Computed values

Within Boltzmann equation in r²SCAN+rVV10, AgMg₂GaTe₄ (I-42m, #121) is found to have a share of the lattice thermal conductivity that is tunnelling between modes at 300 K by the Boltzmann equation in r2SCAN of 2.90 %, a ratio of the best direction's lattice thermal conductivity to the worst's at 300 K by the Boltzmann equation in r2SCAN of 1.04, a lattice thermal conductivity in its worst direction at 300 K by the Boltzmann equation in r2SCAN of 2.47 W/(m K), a mean width of the phonons, as a share of their frequency, at 300 K by the Boltzmann equation in r2SCAN of 1.55 %, a mean lattice thermal conductivity at 300 K by the Boltzmann equation in r2SCAN of 2.53 W/(m K) and a mean lattice thermal conductivity in r2SCAN with dispersion forces at 300 K in grains of 20 nm of 0.867 W/(m K).
Within r²SCAN with the gap of HSE06, with independent particles, Tl2MnSnTe4 (I-42m) is found to have a film's extinction coefficient k at 365 nm of 1.83 and a film's refractive index n at 365 nm of 3.48.
Bi₃ScS₆ (R-3, #148) was studied in DFT (r2SCAN), where its density equals 5.42 g/cm³, its energy above competing phases equals 48 meV/atom and its cohesive energy equals 3.68 eV/atom.
Within DFT (r2SCAN), SrCaSi (Pnma, #62) is found to have a volume of 30.2 Å³/atom. Experimentally, it has a volume of 30.63 Å³/atom (diffraction).
Within DFT (r2SCAN), Y₁₀Ge₃Bi₃(10-12) (P-62m, #189) is found to have a work function of 3.32 eV.
Cd₂TiO₄ (P4₃22, #95) (temperature: 300, mass of: Ti, mass: 91.2) was studied in Boltzmann equation in r²SCAN, with Ti's mass set to 91.2, where its mean lattice thermal conductivity at 300 K by the Boltzmann equation in r2SCAN, with one element's mass changed equals 3.75 W/(m K), its lattice thermal conductivity in its best direction at 300 K by the Boltzmann equation in r2SCAN, with one element's mass changed equals 3.79 W/(m K), its lattice thermal conductivity in its worst direction at 300 K by the Boltzmann equation in r2SCAN, with one element's mass changed equals 3.74 W/(m K), its ratio of the best direction's lattice thermal conductivity to the worst's at 300 K by the Boltzmann equation in r2SCAN, with one element's mass changed equals 1.01, its mean lattice thermal conductivity with one isotope of each element at 300 K by the Boltzmann equation in r2SCAN, with one element's mass changed equals 3.77 W/(m K) and its mean width of the phonons, as a share of their frequency, at 300 K by the Boltzmann equation in r2SCAN, with one element's mass changed equals 4.46 %.
Within r²SCAN+D4, Ga₂AlN₃ (Cmc2₁, #36) is found to have a magnetic moment of 0.00 μB/atom.
AgZrF₆ (I4/m, #87) was studied in hybrid DFT (HSE06) (remark: the magnetic order is undecided), where its largest atomic moment equals 0.69 μB and its magnetisation equals 0.00 T.
HgCd₄Te₅ (R3m, #160) (temperature: 300) was studied in hybrid DFT (HSE06), where its lattice thermal conductivity along c at 300 K by the Boltzmann equation in HSE06 equals 1.98 W/(m K).
Within r²SCAN+rVV10, Hf₂ZrN₄(023) (Cmcm, #63) is found to have a surface energy of 2.02 J/m2.
Within AMSET without the carriers' screening of phonons (r²SCAN's bands fitted to HSE06's, with spin-orbit coupling), chalcopyrite zinc tin arsenide is found to have a share of polar phonons in the pure crystal's scattering of holes at 600 K of 82 %, a ratio of the best axis's peak power factor with holes at 600 K by AMSET to the worst axis's at that doping of 1.1, a peak power factor with holes at 600 K by AMSET along the best axis of 44.5 μW/(cm K²), a conductivity with 10¹⁹ holes per cm³ at 600 K by AMSET of 162 S/cm and a mobility with 10¹⁹ holes per cm³ at 600 K by AMSET of 101 cm²/(V s).
Within r²SCAN+rVV10, SnGeO₄ (I4₁md, #109) is found to have a magnetic moment of 0.00 μB/atom.
MnFe₂Sn₃ (Cmmm, #65) was studied in DFT (r2SCAN), where its density equals 7.70 g/cm³, its energy above competing phases equals 43 meV/atom, its cohesive energy equals 3.68 eV/atom and its states at Fermi level equals 0.61 per eV per atom.
Within AMSET without the carriers' screening of phonons (r²SCAN's bands fitted to HSE06's, with spin-orbit coupling), cobalt antimony sulfide (CoSbS) (P2₁3, #198) is found to have a share of polar phonons in the pure crystal's scattering of electrons at 600 K of 93 %, a ratio of the best axis's peak power factor with electrons at 600 K by AMSET to the worst axis's at that doping of 1.0, a peak power factor with electrons at 600 K by AMSET along the best axis of 80.2 μW/(cm K²), a conductivity with 10¹⁹ electrons per cm³ at 600 K by AMSET of 28 S/cm and a mobility with 10¹⁹ electrons per cm³ at 600 K by AMSET of 18 cm²/(V s).
The (001) surface of Y2Pt (Pnma) was studied in DFT (r2SCAN), where its surface energy equals 1.03 J/m2.
Sr7Au3 (P63mc) was studied in DFT (r2SCAN), where its density equals 5.19 g/cm³, its energy above competing phases equals -1 meV/atom, its cohesive energy equals 2.82 eV/atom and its states at Fermi level equals 0.70 per eV per atom.